BEEF-vdW run on Pb5S6Sn (P2/m, no. 10), at 1.5 GPa finished: volume = 26.7 Å³/atom
HSE12s run on AsP3Pd2Sr (Imm2, no. 44), biaxially strained by -1.6% in the (010) plane finished: volume = 19.6 Å³/atom
SevenNet-0+D3(BJ) (machine-learned potential) run on C20H8S2 (P2_1/c, no. 14) finished: formation energy = 0.00 eV/atom
PBEsol run on CePtSi (I4_1md, no. 109), at 4.5 GPa finished: computed band gap = 0.00 eV; vs measured: CePtSi (I41md) at ambient pressure: band gap = 0 eV (a metal, no gap)
HSE06 run on MoN4Na2Si (I-4, no. 82), lattice fixed to that of Na2GeMoN4 finished: elastic constant C13 = 50.85 GPa, elastic constant C33 = 117.5 GPa, elastic constant C44 = 62.17 GPa, Poisson's ratio (Hill average) = 0.204, longitudinal speed of sound in a polycrystal = 6.404 km/s, transverse speed of sound in a polycrystal = 3.905 km/s
PBEsol run on rocksaline MgMoN2 finished: volume = 9.6 Å³/atom; vs measured: volume = 9.68 Å³/atom (298 K, diffraction)
HSE06 run on GdO2 (C2/m, no. 12) finished: shear modulus (Hill average) = 50.63 GPa, Young's modulus (Hill average) = 136.0 GPa, largest spin moment on one atom = 6.931 μB, Poisson's ratio (Hill average) = 0.343, longitudinal speed of sound in a polycrystal = 5.221 km/s, transverse speed of sound in a polycrystal = 2.552 km/s
PBEsol run on In3Mg2MnS8 (R-3m, no. 166) finished: formation energy = -0.82 eV/atom
vdW-DF run on C2Hf3Zr (C2/m, no. 12) (remark: doubtful: it includes the strain energy of another functional's geometry) finished: energy relative to the R-3m order = 0.540 meV/atom
mBEEF run on Ga3Pt4Y2Zn (P-4m2, no. 115) finished: reflectance at 589 nm = 62.48 %, refractive index at 589 nm = 1.851, extinction coefficient at 589 nm = 3.407, refractive index at 193 nm = 1.449, extinction coefficient at 193 nm = 1.799
r²SCAN run on Cd2GeS4 (I-42m, no. 121) finished: computed band gap = 2.41 eV
r²SCAN run on Cu7Ti2 (Fmmm, no. 69) finished: computed band gap = 0.00 eV
r²SCAN run on FeHSn (Pmma, no. 51) finished: net magnetic moment = 0.65 μB/atom
r²SCAN run on AlInTe6Zn3 (R3, no. 146) finished: formation energy = -0.53 eV/atom
PET-OMAD-S+D3(BJ) (machine-learned potential) run on CSe2 (P4_2/mnm, no. 136), at 0.5 GPa finished: shear modulus (Hill average) = 1.52 GPa, Young's modulus (Hill average) = 4.32 GPa, elastic constant C11 = 10.49 GPa, elastic constant C12 = 7.77 GPa, elastic constant C13 = 11.42 GPa, elastic constant C33 = 18.36 GPa
PBEsol0 run on La2MgO6Si (R-3, no. 148), biaxially strained by -3.6% in the (0001) plane, cell otherwise fixed finished: computed band gap = 5.88 eV
SevenNet-0 (machine-learned potential) run on La2SiZn (P4/mmm, no. 123) finished: lowest optical phonon at the zone centre (negative if imaginary) = 21.74 cm⁻¹
LDA run on Co3Hf2NiSi4 (P-4m2, no. 115) finished: net magnetic moment = 0.00 μB/atom
HSE06 run on murdochite-type Mg6MnO8 finished: net magnetic moment = 0.20 μB/atom
PBEsol run on CoHf2Zr (Cmc2_1, no. 36), under uniaxial strain of -0.8% in the [100] direction finished: density of states within about 0.2 eV of the Fermi level = 1.133 states/eV per atom, energy relative to the unstrained cell = 0.428 meV/atom, uniaxial stress, positive in tension = -1.030 GPa
MACE-MPA-0 (machine-learned potential) run on CuNiS2 (P6_3/mmc, no. 194) finished: volume = 16.7 Å³/atom
r²SCAN run on Cu4Sc3 (I4/mmm, no. 139), biaxially strained by +0.8% in the (001) plane finished: strain normal to the (001) plane = -0.940 %
LDA run on Au4Cd3Sr (P3m1, no. 156) finished: density of states within about 0.2 eV of the Fermi level = 0.393 states/eV per atom
SevenNet-l3i5 (machine-learned potential) run on Ge4MoZr (F222, no. 22) finished: volume = 16.9 Å³/atom
PBEsol run on Al2NiRh2Ru3 (P4/mmm, no. 123) finished: formation energy = -0.24 eV/atom
r2SCAN+rVV10 run on C5MoSn4 (P3m1, no. 156) finished: density of states within about 0.2 eV of the Fermi level = 0.253 states/eV per atom
HSE06+D3 run on CO2 (Pnma, no. 62), at 3 GPa (remark: without LO-TO splitting) finished: highest zone-center phonon frequency = 2497 cm-1; vs measured: CO2 (alpha-CO2 (cubic), Pa-3): highest zone-centre phonon = 2344 cm⁻¹ (film, 65 K, infrared transmission spectroscopy)
PBEsol run on Ir2Te (P6_3/mmc, no. 194) finished: density of states within about 0.2 eV of the Fermi level = 0.979 states/eV per atom, shear modulus (Hill average) = 61.71 GPa, Young's modulus (Hill average) = 168.4 GPa, elastic constant C11 = 283.1 GPa, elastic constant C12 = 179.8 GPa, elastic constant C13 = 165.4 GPa
r2SCAN+SOC run on CoO (F-43m, no. 216), AFM ↑↑↓↓ finished: net magnetic moment = 0.00 μB/atom
PBEsol run on Ta3NbRu3Co (Amm2) finished: volume = 15.1 Å³/atom
PBEsol run on Pt4Sc5Si (P4/mmm, no. 123) finished: computed band gap = 0.00 eV
r2SCAN+D3(BJ) run on Ta2Re2S7Te (P3m1) finished: formation energy = -0.76 eV/atom